Computed values

cubic lead tin oxide (Pb$_{6}$SnO$_{8}$) (Fm$\bar{3}$m) was studied in LDA, where its atomic volume equals 17.5 Å3/atom. TaNb2Ni2Al7 (Cm) (at 8 GPa) was studied in SevenNet-l3i5 (machine-learned potential), where its atomic volume equals 14.3 Å3/atom. trigonal Zn$_{6}$CAs$_{2}$ (P$\bar{3}$1m) (at 10 GPa) was studied in MACE-MPA-0 (machine-learned potential), where its atomic volume equals 15.8 Å3/atom. Within SevenNet-l3i5 (machine-learned potential), orthorhombic lead aluminum tin oxide (PbAl$_{2}$SnO$_{6}$) (Amm2) is found to have an atomic volume of 11.7 Å3/atom. In experiments on C22H4F8O2 (P-1) at ambient pressure, the volume is 11.08 Å³/atom (296 K, diffraction). Within r2SCAN+D3(BJ), triclinic C$_{22}$H$_{4}$F$_{8}$O$_{2}$ (P$\bar{1}$) (at 6 GPa) is found to have an atomic volume of 8.7 Å3/atom. Within GGA-PBEsol, ScLaAl2O6 (P-3m1) is found to have an atomic volume of 11.8 Å3/atom. orthorhombic Ga$_{4}$AlB$_{3}$As$_{8}$ (Pmm2) was studied in GGA-PBEsol, where its atomic volume equals 19.1 Å3/atom. trigonal ordered Si$_{0.25}$Ge$_{0.75}$ (P3m1) (+1.5% biaxial strain in the (0001) plane) was studied in Tersoff (force field), where its atomic volume equals 22.5 Å3/atom. As measured, C10H22 (P-1) has a volume of 7.93 Å³/atom (150 K, diffraction). Within HSE06+D3(BJ), triclinic C$_{10}$H$_{22}$ (decane) (P$\bar{1}$) is found to have an atomic volume of 7.6 Å3/atom. Within r²SCAN, rhombohedral In$_{4}$Ga$_{3}$P$_{6}$Sb (R3m) is found to have an atomic volume of 24.6 Å3/atom. Experimentally, Sc3In (P63/mmc) has a volume of 23.13 Å³/atom (diffraction). Within GGA-PBEsol, Sc3In (Pm-3m) is found to have an atomic volume of 22.2 Å3/atom. Within HSE, Sc3GaAl4N8 (Cm) (-2% biaxial strain in the (010) plane) is found to have an atomic volume of 11.6 Å3/atom. hexagonal copper zinc arsenide (CuZnAs) (P6$_{3}$mc) was studied in SevenNet-0 (machine-learned potential), where its atomic volume equals 18.3 Å3/atom. tetragonal Ta-Nb-Mn compound TaNb$_{2}$Mn$_{3}$ (I4/mmm) was studied in BEEF-vdW, where its atomic volume equals 14.4 Å3/atom. Within rMS-RPBEl, tetragonal Sc-Ru-Zn compound ScRuZn$_{5}$ (P4/mmm) is found to have an atomic volume of 16.9 Å3/atom. Within SevenNet-l3i5 (machine-learned potential), orthorhombic Ba-Ag-Pb-Ga compound BaAgPbGa$_{2}$ (Imm2) is found to have an atomic volume of 26.6 Å3/atom. Experiment gives C10H11NTe (P-1) at ambient pressure a volume of 11.24 Å³/atom (294 K, diffraction). triclinic C$_{10}$H$_{11}$NTe (P$\bar{1}$) (at 1 GPa) was studied in r2SCAN+D3(BJ), where its atomic volume equals 9.7 Å3/atom. Experimentally, unstrained TaB2 (P6/mmm) has a volume of 8.98 Å³/atom (diffraction). hexagonal tantalum diboride (+3% biaxial strain in the (10-10) plane) was studied in MACE-MPA-0 (machine-learned potential), where its atomic volume equals 9.7 Å3/atom. YCu3P2 (P-3m1) was studied in PET-OMat-S (machine-learned potential), where its atomic volume equals 15.0 Å3/atom. TiMo3S6Te2 (P3m1) (-0.8% biaxial strain in the (0001) plane) was studied in BEEF-vdW, where its atomic volume equals 20.9 Å3/atom. triclinic scandium bismuth selenide (ScBiSe$_{3}$) (P$\bar{1}$) was studied in r²SCAN, where its atomic volume equals 28.2 Å3/atom. Within EAM (force field), Ti4Mo3 (Cm) (+2% biaxial strain in the (010) plane) is found to have an atomic volume of 17.0 Å3/atom. Within GGA-PBEsol, tetragonal Fe-Pt compound FePt$_{2}$ (I4$_{1}$/amd) (spins alternating (110) planes) is found to have an atomic volume of 14.1 Å3/atom. orthorhombic Mo-Ru-Al compound MoRu$_{2}$Al$_{6}$ (Fmmm) (-1% biaxial strain in the (001) plane) was studied in GGA-PBEsol, where its atomic volume equals 14.0 Å3/atom.